Computed values

At the PET-OMat-S (machine-learned potential) level, Mo<sub>2</sub>W [P-3m1] shows a formation energy of -0.01 eV/atom.

According to PW91, Sr3NAs [Pnma] (remark: doubtful: it includes the strain energy of another functional's geometry) has a formation energy of -1.15 eV/atom.

According to r2SCAN+D4, In4Se3S [P3m1] has a formation energy of -0.69 eV/atom.

According to DFT-r2SCAN, AlAsGaIn<sub>2</sub>N<sub>3</sub> [Amm2] has a formation energy of -0.24 eV/atom.

At the DFT-PBE level, thallium gallium telluride [P4/mmm] (remark: doubtful: it includes the strain energy of another functional's geometry) shows a formation energy of -0.03 eV/atom.

According to optB88-vdW, gallium antimonide [P4/mmm] (remark: doubtful: it includes the strain energy of another functional's geometry) has a formation energy of 0.15 eV/atom. As measured, GaSb (F-43m) has a formation enthalpy of -41.86 kJ/mol (298 K).

At the DFT (LDA) level, AuInSn<sub>2</sub> [P-6m2] shows a formation energy of -0.03 eV/atom.

At the DFT-PBE level, Y-123 (Ba<sub>2</sub>Cu<sub>3</sub>O<sub>7</sub>Y) (remark: doubtful: it includes the strain energy of another functional's geometry) shows a formation energy of -1.80 eV/atom. When it is measured, the formation enthalpy is -2660 kJ/mol (solution calorimetry).